Task: estimate the LAK result for hexagonal Ni<sub>2</sub>In (P6<sub>3</sub>/mmc, hexagonal) (remark: doubtful: it includes the strain energy of another functional's geometry).
Answer: ΔH<sub>f</sub> 0.08 eV per atom

Q: What does PET-MAD-S 1.6 (machine-learned potential) give for HfZr<sub>5</sub>N<sub>6</sub> (C2/m, monoclinic) (+0.5% uniaxial strain along [001])?
A: The strain-induced change in total energy is 0.280 meV per atom and the uniaxial stress (+ tensile, − compressive) is 1.445 GPa.

Q: What does DFT (r2SCAN) give for Ni<sub>2</sub>Si (P-62m, hexagonal) (at 5 GPa)?
A: The DOS near E<sub>F</sub> (about ±0.2 eV) is 0.356 states/eV per atom.

Q: What does DFT-PBEsol give for a sheet of Sn4S4Te3Se (+1% biaxial strain in its plane)?
A: The average nearest-neighbor distance ⟨d<sub>NN</sub>⟩ is 2.698 angstrom, the height difference Δz between the highest and lowest atoms is 3.270 angstrom, the minimum first-shell distance around Se is 2.698 angstrom and the longest Se bond length in the first coordination shell is 2.698 angstrom.

Q: What does optB86b-vdW give for TiBrCl (P4/nmm, tetragonal)?
A: The directionally averaged hole effective mass (harmonic mean) is 2.424 m₀ and the maximum atom-resolved spin moment is 1.638 Bohr magnetons.

Q: What does rev-vdW-DF2 give for SnZnTe<sub>2</sub> (Pmn2<sub>1</sub>, orthorhombic)?
A: The CBM effective mass is 0.14 m₀.

Q: What does r²SCAN+rVV10 give for Ti<sub>4</sub>PtNi<sub>3</sub>Si<sub>4</sub> (Pm, monoclinic)?
A: The DOS near E<sub>F</sub> (about ±0.4 eV) is 0.455 states/eV per atom.

Q: What does r²SCAN+D3(BJ) give for Mo<sub>4</sub>SSe<sub>7</sub> (Pm, monoclinic) (+3% biaxial strain in the (001) plane)?
A: The theoretical energy gap is 0.48 eV.

Task: estimate the DFT-PBE result for Al4PN3 (P-43m).
Answer: lowest optical phonon frequency at Γ (imaginary shown as negative) 238.1 cm-1

Q: What does DFT (LDA) give for Al<sub>2</sub>NP (P-6m2, hexagonal) (remark: doubtful: it includes the strain energy of another functional's geometry)?
A: The ΔH<sub>f</sub> is 0.07 eV per atom.

Task: estimate the DFT-PBE result for InAs (+0.75% uniaxial strain along [111]).
Answer: strain-induced change in total energy 0.395 meV per atom and uniaxial stress (+ tensile, − compressive) 0.585 GPa

Task: estimate the HSE06@PBE result for Pd<sub>3</sub>P<sub>2</sub>S<sub>8</sub> (P-3m1, trigonal) (+3% uniaxial strain along [1-100], other dimensions held).
Answer: theoretical energy gap 2.55 eV
When unstrained Pd3P2S8 (trigonal layered kagome, P-3m1) is measured, the band gap is 2.0 eV (single crystal, optical transmittance).